Computed values

crystal	space group	system	method	atomic volume [Å³/atom]	experimental value
lonsdaleite (C)	P63/mmc	at 8 GPa	LDA	5.5	C (P63/mmc) at ambient pressure: volume = 5.56 Å³/atom (diffraction)
RuZrSr2O6	C2/m, monoclinic	under uniaxial strain of -1.5% in the [100] direction	GGA-PBE	13.3	-
L21 AlCu2Zr	-	-	SCAN	14.8	-
Ba2PbWO6	I4/m	-	r²SCAN	16.2	-
ordered Ta0.5Nb0.5N	C2/m, monoclinic	under uniaxial strain of -2.4% in the [100] direction	GGA-PBE	10.8	-
Al3In3P2Sb4	P3m1, trigonal	under 2 GPa pressure	r²SCAN	28.1	-
ordered PdGe0.5Si0.5	Pmn21, orthorhombic	under uniaxial strain of -0.75% in the [001] direction	SevenNet-0 (machine-learned potential)	15.7	-
rhombohedral perovskite CsGeCl3	-	-	WC	29.0	-
NbFeSb	F-43m	+4.5% uniaxial strain along [001]	GGA-PBEsol	17.5	-
Fe10Mo2Y	Immm, orthorhombic	-	GGA-PBE	13.2	-
Al3P2As	Imm2, orthorhombic	-	PBE+D4	21.1	-
NbCrZrN3	Imm2, orthorhombic	-	GGA-PBE	10.8	-